DFT results

Crystal	Space group	System	observed	Theory	Remark	Result
NbYO4	Cmmm, #65	-	NbYO4 (M fergusonite (monoclinic), C2/c): highest zone-centre phonon 832 cm⁻¹ (Raman-active modes only, Raman spectroscopy)	MACE-MPA-0 (machine-learned potential)	without LO-TO splitting	maximum zone-center phonon frequency (no LO-TO splitting) 742 cm^-1
Sc6Pt4AlGa	C2/m	-	-	r2SCAN	-	ΔE_f -1.13 eV/atom
Zr2PtPd	Cmmm	-	-	PBEsol	-	DOS within ~0.2 eV of E_F 1.034 states/eV per atom; Fermi-surface average of v_F 4.537 10⁵ m/s; direction-averaged Drude plasma frequency 6.421 eV; directionally averaged resistivity–mean free path product 6.655 10⁻¹⁶ Ω m²
Sr2LaTaO6	C2/m	-	-	HSE12	-	calculated E_g^dir 5.887 eV
InBiBa2S5	Cmc2_1, #36	-	volume 27.36 Å³/atom (293 K, diffraction)	PET-OMat-S+D3(BJ) (machine-learned potential)	-	mean atomic volume 27.0 Å^3/atom
Ge5C3	Cm, #8	-1% biaxial strain in the (001) plane	-	HSE06	-	mean atomic volume 14.1 Å^3/atom
PdPtSc2	P4/mmm, #123	-	-	HSE06	-	calculated band gap E_g 0.00 eV
beta-Y2Si2O7	C2/m, #12	-	-	PBEsol	without LO-TO splitting	maximum zone-center phonon frequency (no LO-TO splitting) 1057 cm^-1